WC gives MoN in P63/mmc (+1.5% shear strain between [11-20] and [1-100]) a D(E) averaged from about 0.2 eV below to about 0.2 eV above EF of 0.395 states/eV per atom.

DFT (PBE) gives trigonal Hf₂NbN₃ in P3̄m1 (+4.5% [0001] uniaxial strain, lateral dimensions fixed) a calculated electronic band gap of 0.00 eV.

DFT (PBEsol) predicts that orthorhombic PdPb₄ in Ccce (uniaxial strain ε = -1% along [010]) has a uniaxial normal stress (compression negative) of -0.273 GPa.

DFT (PBEsol) predicts that LiGaVS4 in Imma (+3% biaxial strain in the (100) plane) (remark: doubtful) has a strain energy of 9.686 meV atom⁻¹.

PBEsol+D3 gives CdHgTe2 in P3m1 (-2% uniaxial strain along [11-20]) an average volume per atom of 32.5 Å^3/atom.

DFT (PBE) gives tetragonal Hg₅STe₄ in I4/mmm (in the Sn₅STe₄ lattice) a mean distance to the closest neighbouring atom of 2.922 Å and an average of the 6 shortest interatomic distances from the Hg site of 3.160 Å.

DFT (PBEsol) predicts that tetragonal PbSrHf₂O₆ in P4/mmm (remark: doubtful) has a harmonic average of the effective mass of holes over crystal directions of 1.473 m0.

r2SCAN meta-GGA gives rhombohedral PbCdSe₂ in R3̄m (external pressure of 1 GPa) an average volume per atom of 25.7 Å^3/atom.

HSEsol gives cubic KBiHf₂O₆ in Fm3̄m a calculated minimum vertical band gap of 2.025 eV.

PBE+D4 predicts that CaIn2AsP in P63mc has a calculated minimum vertical band gap of 0.230 eV.

DFT (PBE) gives a 2D form of Pb₂TeSe a calculated electronic band gap of 1.09 eV.

SevenNet-0 (machine-learned potential) gives monoclinic K₄AgAuSbP in Cm a formation energy of -0.47 eV per atom.

PET-OMAD-S (machine-learned potential) predicts that a 2D form of Ca₂CuO₂Br₂ (biaxial strain ε∥ = +2.4%) has a minimum optical phonon frequency ω_min at the Γ point (imaginary modes negative) of 51.37 cm⁻¹.

PET-OMAD-S (machine-learned potential) gives monoclinic HfTaNb₄N₆ in Pm a bulk modulus K of 286 GPa.

DFT (PBE) gives cubic MoRu in Pm3̄m (remark: doubtful) a magnetic moment of 0.41 μB per atom.

PET-OMAD-S (machine-learned potential) predicts that hexagonal BiI in P6₃/mmc (remark: doubtful: it includes the strain energy of another functional's geometry) has a formation energy of 0.32 eV per atom. In experiments on BiI (C2/m), the formation enthalpy is -13.33 kcal/mol (298 K).

PET-OMat-S (machine-learned potential) gives hexagonal EuAgBi in P6₃/mmc (under biaxial strain of +1% in the (0001) plane) a strain energy of 1.856 meV atom⁻¹ and a mean in-plane stress (negative in compression) of 1.038 GPa.

rev-vdW-DF2 predicts that Ti4S5Se3 in P3m1 (P3m1 order with 15% unlike pairs) (remark: doubtful: it includes the strain energy of another functional's geometry) has an E − E(P3m1 order, 25% unlike pairs) of -8.743 meV atom⁻¹.

GFN1-xTB (tight binding) predicts that rhombohedral TiSi₃C₄ in R3m has a bulk modulus K of 191 GPa.

DFT (PBE) gives tetragonal SnHfO₄ in P4̄2₁m a static εr of 18.9.

rSCAN gives CuAu-ordered Ga2AsP in P-4m2 (+3% biaxial strain in the (001) plane, other dimensions held) a strain energy of 21.23 meV atom⁻¹ and a mean in-plane stress (negative in compression) of 4.956 GPa.

r2SCAN meta-GGA predicts that orthorhombic GeSiO₄ in Cmmm (uniaxial strain ε = +1.2% along [100]) has a static εr of 12.1.

PET-OMat-S (machine-learned potential) gives rock-salt ScS in Fm-3m (+4.5% biaxial strain in the (111) plane) an average volume per atom of 18.5 Å^3/atom. Experimentally, unstrained ScS (Fm-3m) has a volume of 17.23 Å³/atom (diffraction).

r2SCAN meta-GGA predicts that trigonal Ni₂OTe in P3m1 (remark: doubtful: it includes the strain energy of another functional's geometry) has a formation energy of -0.26 eV per atom.

PW91 gives rhombohedral LaYO₃ in R3̄c (remark: doubtful) an average electron effective mass of 0.61 m0.

PET-OMat-S (machine-learned potential) gives trigonal Pb₃CGe₂ in P3m1 a minimum optical phonon frequency ω_min at the Γ point (imaginary modes negative) of 23.66 cm⁻¹.

GW (G0W0 from PBE) predicts that Ga2AlPAs2 in Imm2 (+2.4% uniaxial strain along [001]) has a calculated electronic band gap of 1.78 eV.

DFT (PBEsol) gives tetragonal SrCaGaTaO₆ in I4̄ (under biaxial strain of +1.2% in the (001) plane) (remark: doubtful) a harmonic average of the effective mass of holes over crystal directions of 1.958 m0.

mBJ predicts that monoclinic Si₅GeN₈ in Pm has a calculated electronic band gap of 5.47 eV.

PBE+D3(BJ) predicts that trigonal Te in P3₁21 has a bulk modulus K of 36 GPa. In the lab, it shows a bulk modulus of 22 GPa (trigonal).

mBJ predicts that monoclinic In₂Ga₃AlSb₆ in Cm has a harmonic average of the effective mass of holes over crystal directions of 0.137 m0.

PBEsol+D3(BJ) gives trigonal Ga₂AlSb₃ in P3m1 a calculated electronic band gap of 0.46 eV.